DFT results

| Crystal | Symmetry | Functional | Result | experiment |
|---|---|---|---|---|
| Y2InC (yttrium indium carbide) | No. 166 | r2SCAN | field gradient Vzz (Y) 2.23 ×10²¹ V/m²; field gradient's asymmetry (Y) 0.00; field gradient Vzz (In) -31.3 ×10²¹ V/m²; field gradient's asymmetry (In) 0.00; quadrupole coupling size (In) 584 MHz; highest NQR line (In) 97.3 MHz | - |
| ScZnGaSn intermetallic | No. 47 | r2SCAN | mean Bader basin volume (Sc) 11.8 Å³; mean Bader basin volume (Zn) 17.5 Å³; mean Bader basin volume (Ga) 20.5 Å³; mean Bader basin volume (Sn) 25.1 Å³ | - |
| Na | P63/mmc | r2SCAN | interband ε2 (0.5 eV) 0.31; interband ε2 (0.75 eV) 0.43; interband ε2 (1 eV) 0.34; interband ε2 (1.25 eV) 0.23; interband ε2 (1.5 eV) 0.14; interband ε2 (2 eV) 0.09 | - |
| PdRuTe4 (palladium ruthenium telluride) | No. 14 | r2SCAN | field gradient Vzz (Pd) -1.26 ×10²¹ V/m²; field gradient's asymmetry (Pd) 0.16; quadrupole coupling size (Pd) 20.1 MHz; highest NQR line (Pd) 6.00 MHz; field gradient Vzz (Ru) -3.97 ×10²¹ V/m²; field gradient's asymmetry (Ru) 0.34 | - |
| Cu2FeSnS4 (CFTS) | No. 111 | r2SCAN | states at the Fermi level per eV per atom of its element (Cu 3d) 0.004; states at the Fermi level per eV per atom of its element (Fe 3d) 0.063; states at the Fermi level per eV per atom of its element (Sn 5s) 0.006; states at the Fermi level per eV per atom of its element (Sn 5p) 0.003; states at the Fermi level per eV per atom of its element (S 3p) 0.004 | - |
| SnSb (tin antimonide) | No. 63 | r2SCAN+rVV10 | volume 29.8 Å³ per atom | SnSb (Fm-3m): volume = 28.79 Å³/atom (diffraction) |
| Na2TlPuBr6 (sodium thallium plutonium bromide) | No. 146 | r2SCAN+rVV10 shifted to the HSE06 gap | refractive index at long wavelengths 1.77; electronic permittivity 3.12; refractive index at 589 nm 1.80; birefringence at long wavelengths 0.011; birefringence at 589 nm 0.012; Abbe number 35 | - |
| DyIrGe2 (dysprosium iridium germanide) | No. 71 | r2SCAN | electrons per atom (filled shells, Dy 5d) 2.2; band centre from the Fermi level (filled shells, Dy 5d) -2.94 eV; electrons per atom (filled shells, Ir 5d) 8.1; band centre from the Fermi level (filled shells, Ir 5d) -3.18 eV; electrons per atom (filled shells, Ge 4s) 1.4; band centre from the Fermi level (filled shells, Ge 4s) -9.08 eV | - |
| CuOsBr6 (copper osmium bromide) | No. 12 | r2SCAN+rVV10 | volume 26.9 Å³ per atom | - |
| AuZnAl | Fddd | r2SCAN | unscreened plasma energy of free electrons 7.05 eV; least unscreened plasma energy over polarisations 6.57 eV; lowest plasmon 8.84 eV; plasmonic quality −ε1/ε2 at 633 nm 3.1; sunlight absorbed by an opaque piece 18 %; daylight through a 10 nm film 43 % | - |
| Pd5Cu5B2 (palladium copper boride) | No. 216 | r2SCAN | interband ε2 (3 eV) 13; interband ε2 (5 eV) 5.6 | - |
| ErV6Sn6 intermetallic | No. 191 | r2SCAN | plasma frequency 1.92 eV; rms Fermi velocity 3.10 ×10⁵ m/s; resistivity times mean free path 44.6 ×10⁻¹⁶ Ω m²; lowest plasma frequency 1.70 eV; highest plasma frequency 2.02 eV; resistivity times mean free path along best axis 41.4 ×10⁻¹⁶ Ω m² | - |
| Li4UO5 (lithium uranium oxide) | No. 87 | r2SCAN | shear modulus 55.5 GPa; Young's modulus 137 GPa; Poisson ratio 0.24; density 5.78 g/cm³; hydrostatic bulk modulus 86.5 GPa; universal anisotropy index 0.69 | - |
| Y3Mg4Ag intermetallic | No. 123 | r2SCAN | nearest neighbours (Mg–Ag) 2.97 Å; nearest neighbours (Y–Mg) 3.26 Å | - |
| Cu5PdCl12 (copper palladium chloride) | No. 2 | r2SCAN+rVV10 shifted to the HSE06 gap | calculated onset above band gap 0.02 eV; onset of direct absorption at 10 per μm 2.97 eV; direct absorption at 589 nm 0.00 per μm; efficiency of an ideal solar cell 0.5 μm thick by direct absorption 13.5 % | - |
| Nd3Tl5 intermetallic | No. 63 | r2SCAN | colour CIELAB (L*) 79; colour CIELAB (a*) 1; colour CIELAB (b*) 0.00; colour CIELAB (C*) 1 | - |